{"compound": "magnesium metasilicate (MgSiO3)", "space_group": "#155", "system": "at 8 GPa", "method": "PET-OMAD-S (machine-learned potential)", "atomic volume [A^3/atom]": 8, "experiment": "MgSiO3 (Pbca) at ambient pressure: volume = 10.43 Å³/atom (diffraction)"}